First-principles data

HfCdO3 (001) surface in #12, 7.1 Å thick layer / DFT (LDA) / ionization energy: 6.55 eV
Na2S in Pnma, (010) surface, 4.3 Å film / DFT-HSE06 / ionization energy: 3.81 eV
Al2CO in R3m, (11-20) surface, 6.5 Å film / DFT-PBE / ionization energy: 4.96 eV
YF3 (010) surface in #62, 6.9 Å thick layer / DFT-PBE / ionization energy: 9.11 eV
rutile-type SiO2 (001) surface, 6.7 Å thick layer / revPBE / ionization energy: 6.70 eV [experimental value: SiO2 (amorphous): ionisation energy 9.4 eV]
CoLiF4 (010) surface in #14, 9.6 Å thick layer / DFT-r2SCAN (remark: not the ground state) / ionization energy: 8.40 eV
InI in #63, nanosheet, 3-layer-thick film / DFT-r2SCAN / ionization energy: 4.89 eV
beta-TaNO (010) surface in #14, 7.6 Å thick layer / DFT-PBE / ionization energy: 3.29 eV
Sn2Ge2TeSe3, sheet / DFT-PBEsol (remark: doubtful) / ionization energy: 4.10 eV
Ge2N2O (110) surface in #36, 4.9 Å thick layer / HSE06@PBE / ionization energy: 7.52 eV
zinc-blende SiGe (110) surface in #216, hydrogen-terminated film, 5.9 Å thick / PW91+SOC / ionization energy: 4.74 eV
CaF2 (001) surface in #62, 13.9 Å thick layer / DFT (LDA) / ionization energy: 8.03 eV [experimental value: CaF2 (Fm-3m): ionisation energy 11.96 eV (printed as work function, Fermi energy plus half the gap)]
NaCl-type SnSe (001) surface, 6.0 Å thick layer / DFT-r2SCAN / ionization energy: 4.40 eV [experimental value: SnSe (orthorhombic (GeS-type, Pnma)): ionisation energy 4.92 eV ((100) face, XPS secondary cut-off)]
alpha-Ga2O3 in R-3c, (0001) surface, 6.7 Å film / DFT-PBE / ionization energy: 7.17 eV
2H-AlN (10-10) surface, 8.1 Å thick layer / HSE06@PBE / ionization energy: 6.52 eV [experimental value: AlN (P63mc): ionisation energy 9.5 eV (air-exposed epitaxial film, unchanged after sputter and anneal, synchrotron ARUPS)]
BiSb5Te9 in #8, nanosheet, 2-layer-thick film / HSEsol / ionization energy: 5.11 eV